{"compound": "InAl₂N₃", "space_group": "P3m1", "method": "PBE0", "calculated smallest direct gap [eV]": 3.022}
{"compound": "ZrSiC₂", "space_group": "R3m", "method": "HSE06@PBE", "calculated smallest direct gap [eV]": 1.793}
{"compound": "Cs₃Sb", "space_group": "P6₃/mmc", "method": "HSE06@PBE", "calculated smallest direct gap [eV]": 0.798, "experiment": "Cs3Sb (alloy, Fd-3m): band gap = 1.6 eV (300 K)"}
{"compound": "rutile MgF₂", "system": "-1% strain applied along the [001] axis", "method": "HSE06", "calculated smallest direct gap [eV]": 9.382, "experiment": "unstrained MgF2 (P42/mnm): band gap = 12.0 eV"}
{"compound": "antifluorite Na₂S", "system": "+3% (110) biaxial strain", "method": "PBE0@PBE", "calculated smallest direct gap [eV]": 3.959}
{"compound": "In₂AlPSb₂", "space_group": "I4̄m2", "method": "HSE06@PBE", "calculated smallest direct gap [eV]": 0.835}
{"compound": "Ga3NP2", "space_group": "P3m1", "method": "B3LYP", "calculated smallest direct gap [eV]": 0.471}
{"compound": "wurtzite GaN", "space_group": "P63mc", "system": "-3% biaxial strain in the (0001) plane, other dimensions held", "method": "WC", "calculated smallest direct gap [eV]": 2.120, "experiment": "unstrained GaN (wurtzite, P63mc): band gap = 3.4 eV (optical)"}
{"compound": "2H-LiNbS₂", "system": "at 12 GPa", "method": "GW (G0W0 from PBE)", "calculated smallest direct gap [eV]": 2.055}
{"compound": "InP", "system": "-3% strain applied along the [001] axis", "method": "HSE06", "calculated smallest direct gap [eV]": 1.404, "experiment": "unstrained InP (F-43m): band gap = 1.35 eV (300 K)"}
{"compound": "BeWO₄", "space_group": "F4̄3m", "method": "PBE0@PBE", "calculated smallest direct gap [eV]": 7.461}
{"compound": "zinc-blende ZnSe", "space_group": "F-43m", "system": "-1.5% biaxial strain in the (001) plane", "method": "PBEsol", "calculated smallest direct gap [eV]": 1.235, "experiment": "unstrained ZnSe (F-43m): band gap = 2.8 eV (0 K)"}
{"compound": "ScAl2N3", "space_group": "P3m1", "system": "on the lattice of GaAl2N3", "method": "r²SCAN", "calculated smallest direct gap [eV]": 3.567}
{"compound": "spinel CdAl₂S₄", "method": "HSE06@PBE", "calculated smallest direct gap [eV]": 3.525, "experiment": "CdAl2S4 (tetragonal, I-4): band gap = 4.2 eV (approximate)"}
{"compound": "Pb₂CdTe₃", "space_group": "P3̄m1", "method": "HSEsol", "calculated smallest direct gap [eV]": 1.141}
{"compound": "BaF₂", "space_group": "Fm3̄m", "system": "at the lattice parameters of PbF₂", "method": "optB88-vdW", "calculated smallest direct gap [eV]": 7.213, "experiment": "unstrained BaF2 (fluorite, Fm-3m): smallest direct gap = 11.0 eV (single crystal, Γ15-Γ1 interband transition, above exciton peak, reflection spectra)"}
{"compound": "LiBC", "space_group": "P6₃/mmc", "system": "uniaxial [11̄00] strain of +1%, laterally clamped", "method": "HSE06@PBE", "calculated smallest direct gap [eV]": 1.942}
{"compound": "In₂AlN₃", "space_group": "P3m1", "method": "HSE06+D3(BJ)", "calculated smallest direct gap [eV]": 1.379}
{"compound": "ordered In₀.₇₅Ga₀.₂₅N", "space_group": "P4̄m2", "method": "B3LYP", "calculated smallest direct gap [eV]": 1.308}
{"compound": "ordered Sn₀.₅Si₀.₅O₂", "space_group": "I4̄", "method": "HSE06@PBE", "calculated smallest direct gap [eV]": 5.401}
{"compound": "3C-SiC", "space_group": "F-43m", "method": "HSE06@PBE", "calculated smallest direct gap [eV]": 5.768, "experiment": "smallest direct gap = 6.0 eV (3C, 298 K)"}
{"compound": "cristobalite-type BAsO₄", "method": "r2SCAN+D3(BJ)", "calculated smallest direct gap [eV]": 5.953}
{"compound": "ZrO2", "space_group": "P42/nmc", "method": "SCAN", "calculated smallest direct gap [eV]": 4.706, "experiment": "ZrO2 (tetragonal, P42/nmc): smallest direct gap = 5.87 eV (film, nanostructure, 5 nm layers in Al2O3 nanolaminate, Al2O3 absorption subtracted, optical transmission and reflection)"}
{"compound": "ordered In₀.₅Al₀.₅P", "space_group": "P4̄m2", "method": "GW (G0W0 from PBE)", "calculated smallest direct gap [eV]": 2.505, "experiment": "In0.5Al0.5P (zincblende random alloy, F-43m): smallest direct gap = 2.6 eV (film, low-temperature optical absorption)"}
{"compound": "CaMg₂Bi₂", "space_group": "P3̄m1", "method": "HSE06@PBE", "calculated smallest direct gap [eV]": 1.163}
{"compound": "InAl3Sb4", "space_group": "P-43m", "method": "HSE06@PBE", "calculated smallest direct gap [eV]": 1.492}
{"compound": "HfSiC₂", "space_group": "R3m", "method": "HSE06@PBE", "calculated smallest direct gap [eV]": 2.111}
{"compound": "ordered ZnS₀.₅Se₀.₅", "space_group": "P4̄m2", "system": "+1.5% (001) biaxial strain", "method": "LDA", "calculated smallest direct gap [eV]": 1.382}
{"compound": "Tl₂SiF₆", "space_group": "Fm3̄m", "method": "HSE06@PBE", "calculated smallest direct gap [eV]": 6.039}
{"compound": "Al2AsSb", "space_group": "P-4m2", "system": "+2.4% uniaxial strain along [001], other dimensions held", "method": "HSE06", "calculated smallest direct gap [eV]": 1.387}
{"compound": "zinc-blende ZnS", "space_group": "F-43m", "system": "-0.75% uniaxial strain along [111]", "method": "HSE06@PBE", "calculated smallest direct gap [eV]": 3.399, "experiment": "ZnS (sphalerite, F-43m): band gap = 3.8 eV (p-type)"}
{"compound": "InAlSb2", "space_group": "P-4m2", "method": "GW (G0W0 from PBE)", "calculated smallest direct gap [eV]": 1.090}